First-principles data

Formula  Space group  Case  Functional  Remark  Net moment [μB/atom]  experimental value
Heusler ZrCo₂Sn  No. 225  -  PBEsol  -  0.50  saturation moment per atom 0.45 μB (polycrystal, SQUID magnetometry)
TbPdAl₅  No. 123  -  PBEsol+SOC  -  0.80  -
FeCo  No. 62  with the lattice vectors of TiCo  LDA  -  2.26  unstrained FeCo (Pm-3m): saturation moment per atom 2.5 μB (0 K)
Ba₂WCuO₆  No. 139  +2% biaxial strain parallel to (001)  r2SCAN  -  0.10  -
Ta₄OsFe₃  No. 123  -  mBEEF  -  0.50  -
TaCr₄Al₃  No. 123  -  PBEsol  -  1.06  -
ZrCo₅  No. 216  -  LDA  -  0.99  -
CoNiPd₂  No. 187  -  PBEsol  doubtful: two programs disagree under PBEsol  0.81  -
Gd₂BiO₂  No. 139  -2% biaxial strain parallel to (001)  HSE06  -  2.80  -
RbSbV₂O₆  No. 121  pressurized to 6 GPa  PBEsol  -  0.03  -
ScTiTa2O8  P2  on the lattice of LuScTa2O8  HSE06  -  0.08  -
UHg₂  No. 191  (0001) biaxial strain, ε∥ = +3.6%, ε⊥ = 0  r2SCAN  -  0.98  -
YMn₂SnSi  No. 107  [110] axis strained by +2%, remaining dimensions unchanged  r2SCAN  -  0.00  -
Fe5Al3  Cmmm  -1.5% uniaxial strain along [001]  HISS  doubtful: the cells may be in different spin or electronic states, so their differences needn't come from the stated change  1.53  -
Hf₂Co₃Ni₄  No. 12  -2.4% biaxial strain parallel to (010)  WC  -  0.33  -
Cs₂UI₆  No. 164  -  PBEsol+U  -  0.22  -